Within GGA-PBEsol, copper chromium disulfide [R3m, rhombohedral] (-2% equibiaxial strain in (0001)) is found to have a strain perpendicular to the (0001) plane of 1.466 %.

CdZnS2 [Pm, monoclinic] (+1.5% equibiaxial strain in (001)) was studied in Stillinger-Weber (force field), where its energy relative to the unstrained structure equals 4.326 meV/atom and its avg. in-plane stress (+ = tension) equals 2.046 GPa.

Within GGA-PBEsol, Fe2CoPd [P2/m, monoclinic] is found to have a density of states within about 0.2 eV of the Fermi energy of 0.995 states/eV per atom, an average Fermi velocity of 2.709 10⁵ m/s, a spin polarisation near the Fermi level of -69.77 % and a maximum atom-resolved spin moment of 2.758 μB.

GaAlSb2 [R3m, rhombohedral] was studied in GGA-PBE, where its volume per atom equals 30 Å^3/atom.

CuPt-ordered GaAlAs2 [R3m, rhombohedral] (at 1.5 gigapascals) was studied in SCAN, where its computed energy gap equals 1.1 eV.

anatase titanium dioxide (+2% equibiaxial strain in (001)) was studied in Buckingham (force field), where its volume per atom equals 12 Å^3/atom. Measurements on unstrained TiO2 (I41/amd) find a volume of 11.36 Å³/atom (diffraction).

Within GGA-PBE, TaCdSe2 [P-6m2, hexagonal] is found to have a density of states within about 0.2 eV of the Fermi energy of 0.607 states/eV per atom, an average Fermi velocity of 4.101 10⁵ m/s, an arithmetic mean of the Voigt and Reuss shear moduli of 18.70 GPa, a Young's modulus (Voigt–Reuss–Hill average) of 48.16 GPa, a C11 of 107.0 GPa and a C12 of 24.41 GPa.

Cs2NaCoF6 [R-3m] (+0.5% biaxial strain in the (0001) plane) was studied in PBE0, where its computed energy gap equals 4.7 eV.

Sn2Si4C5Ge [Pm, monoclinic] was studied in PET-OMat-S (machine-learned potential) (remark: without LO-TO splitting), where its highest optical phonon frequency at Γ equals 798 cm-1.

Cu2InAlO4 [P-3m1, trigonal] was studied in SevenNet-l3i5+D3(BJ) (machine-learned potential), where its C44 equals 25.16 GPa.

Within r²SCAN, CaPbHfTiO6 [Pm, monoclinic] (at 3 gigapascals) (remark: doubtful: the cells may differ in a second way, such as a distortion that only some of them made, so their differences needn't come from the stated change) is found to have a largest O–ligand distance in the first coordination shell of 2.201 Å and a dilatation ΔV/V of -3.089 %.

zirconium disulfide [Fm-3m, cubic] was studied in rev-vdW-DF2, where its lowest zone-center optical phonon frequency (negative if imaginary) equals 149.7 cm-1.

Within GGA-PBE, ScInN2 [R-3m, rhombohedral] is found to have an orientationally averaged effective hole mass (harmonic average) of 0.419 m0, an arithmetic mean of the Voigt and Reuss shear moduli of 100.4 GPa, a Young's modulus (Voigt–Reuss–Hill average) of 253.9 GPa, a C11 of 355.9 GPa and a C12 of 103.6 GPa.

Within GGA-PBE, TaNbN2 [P-62m, hexagonal] is found to have a density of states within about 0.4 eV of the Fermi energy of 0.087 states/eV per atom.

wurtzite copper(I) iodide was studied in GGA-PBE, where its volume per atom equals 28 Å^3/atom. When it is measured, the volume is 28.51 Å³/atom (diffraction).

C40 chromium disilicide (at 4.5 gigapascals) was studied in PET-OMAD-S (machine-learned potential) (remark: without LO-TO splitting), where its highest optical phonon frequency at Γ equals 483 cm-1. Measurements on CrSi2 (P6222) find a highest zone-centre phonon of 456 cm⁻¹ (the highest Raman-active mode, at 295 K, by Raman spectroscopy, on a single crystal).

Within PET-MAD-S 1.6+D3(BJ) (machine-learned potential), Al4Se3S [P3m1] is found to have a C44 of 11.64 GPa.

Ag2PdSn [Pm] was studied in GGA-PBEsol, where its volume per atom equals 17 Å^3/atom.

hexagonal close-packed tungsten was studied in GGA-PBEsol, where its mass density equals 19.04 g cm⁻³, its avg. NN distance rNN equals 2.752 Å, its cell length a equals 2.752 Å, its lattice constant c equals 4.889 Å and its mean W-site bond distance (CN = 12) equals 2.834 Å. Measurements on W (Im-3m) find a density of 19.25 g/cm³ (near STP).

AgScO2 [P3m1, trigonal] was studied in GGA-PBE (remark: doubtful), where its orientationally averaged effective hole mass (harmonic average) equals 2.879 m0.

HfNb4N5 [I4/mmm, tetragonal] (under uniaxial strain of +0.75% in the [001] direction) was studied in GGA-PBE, where its density of states within about 0.2 eV of the Fermi energy equals 0.369 states/eV per atom, its energy relative to the unstrained structure equals 0.819 meV/atom and its uniaxial stress σ (positive in tension) equals 3.569 GPa.

Within AM05, Pb2InSbO6 [P4/mmm] is found to have a computed smallest direct gap of 1.415 eV.

Within GGA-PBE, Cd2VAsO7 [C2/m, monoclinic] (C2/m atomic arrangement with 100% mixed pairs) is found to have a CBM effective mass of 1.91 m0.

Within PBE+D3(BJ), Ga2NP [P-6m2, hexagonal] is found to have a mass density of 4.599 g cm⁻³, an avg. NN distance rNN of 2.123 Å, a cell length a of 3.677 Å and a mean Ga-site bond distance (CN = 3) of 2.123 Å.

Within GGA-PBE, Ge2STe [Cm] is found to have a volume per atom of 25 Å^3/atom.

CeFeCoGe2 [I-4m2, tetragonal] (+2% equibiaxial strain in (001)) was studied in GGA-PBEsol, where its energy relative to the unstrained structure equals 9.682 meV/atom and its avg. in-plane stress (+ = tension) equals 4.952 GPa.

Within GGA-PBEsol, Mg4HfSnO8 [P2/m, monoclinic] is found to have a cell length a of 5.156 Å, a unit-cell edge length b of 3.079 Å, a lattice constant c of 9.860 Å, a mass density of 5.542 g cm⁻³, an avg. NN distance rNN of 2.035 Å and a conventional-cell β of 90.46 deg.

galena (lead sulfide) was studied in GGA-PBEsol, where its arithmetic mean of the Voigt and Reuss shear moduli equals 33.13 GPa, its Young's modulus (Voigt–Reuss–Hill average) equals 83.99 GPa, its C11 equals 148.8 GPa, its C12 equals 15.91 GPa and its C44 equals 19.96 GPa. Measurements on PbS (Fm-3m) find a shear modulus of 32.6 GPa (galena, isotropic mean value for mineral), a Young's modulus of 70.2 GPa (300 K, from measured sound speeds, ultrasonic pulse-echo), a C11 of 127 GPa (rock salt, 300 K), a C12 of 29.8 GPa (300 K) and a C44 of 23 GPa (300 K).

Within MACE-MPA-0 (machine-learned potential), monoclinic KO3Cl [P21/m] is found to have a volume per atom of 19 Å^3/atom. As measured, KO3Cl (P21/m) has a volume of 17.05 Å³/atom (diffraction).

Within PET-MAD-S 1.6 (machine-learned potential), SiGe2C [P-4m2, tetragonal] (under uniaxial strain of +1.5% in the [100] direction) is found to have a volume per atom of 16 Å^3/atom.

Within GGA-PBEsol, a sheet of Sb2OS2 (+4.8% uniaxial strain in its plane, at right angles to a shortest lattice vector, other dimensions held) is found to have an energy relative to the unstrained structure of 6.915 meV/atom and a 2D uniaxial stress σ (positive in tension) of 1.050 N/m.

Co2Ni5 [Immm] (+1% uniaxial strain along [100]) was studied in GGA-PBEsol, where its cell length a equals 2.465 Å, its unit-cell edge length b equals 3.446 Å, its lattice constant c equals 17.15 Å, its mass density equals 9.377 g cm⁻³, its avg. NN distance rNN equals 2.438 Å and its d_min(Ni–first shell) equals 2.429 Å.